Computed values

* orthorhombic Sn2TlBr5 (Fmmm), Ge on the Sn site (Ge(Sn)), 1 out of 8: HSE06 (remark: doubtful: the cells may differ in a second way, such as a distortion that only some of them made, so their differences needn't come from the stated change) calculated widest gap near the Fermi level 3.255 eV, calculated gap between filled and empty levels 3.255 eV
* tetragonal K2Rb2OBr2 (I4/mmm), neutral K interstitial (K(i)), 35-atom supercell: SCAN0 calculated widest gap near the Fermi level 2.024 eV, largest spin moment on one atom 0.007 μB
* InAlP2 (Pm), Pb substituting for In (site 3 of 3), 1 in 6: HSE06 calculated widest gap near the Fermi level 0.584 eV, calculated gap between filled and empty levels 0.000 eV; vs experiment: Al0.5In0.5P (alloy, F-43m): smallest direct gap = 2.61 eV (film, 6e+17 carriers per cm³, p-type cladding layer in laser structure, photoreflectance)
* rhombohedral ordered Sc0.25In0.5Al0.25N (R-3m), neutral interstitial O atom (O(i)), 32-atom supercell: HLE17 calculated widest gap near the Fermi level 1.782 eV, calculated gap between filled and empty levels 1.782 eV
* rhombohedral ordered Ge0.8125Si0.1875 (R3m), Pb on the Ge site (Pb(Ge)) (site 9 of 13), 1 out of 39: HSE06 calculated widest gap near the Fermi level 0.734 eV, calculated gap between filled and empty levels 0.734 eV
* alpha-V2Cu3O8 (P-1), Ag on the Cu site (Ag(Cu)) (5-fold site), 1 out of 6: r2SCAN calculated widest gap near the Fermi level 0.496 eV, calculated gap between filled and empty levels 0.478 eV; vs experiment: undoped V2Cu3O8 (P-1): band gap = 2.18 eV (powder, diffuse reflectance)
* Li2ZnSnSe4 (Pc), S substituting for Se (site 2 of 4), 1 in 16: DD-RSH-CAM+SOC calculated widest gap near the Fermi level 3.098 eV, calculated gap between filled and empty levels 3.098 eV; vs experiment: undoped Li2ZnSnSe4 (monoclinic, Pc): band gap = 2.0 eV
* HfI3 (P-31m): LDA calculated widest gap near the Fermi level 0.584 eV, calculated gap between filled and empty levels 0.000 eV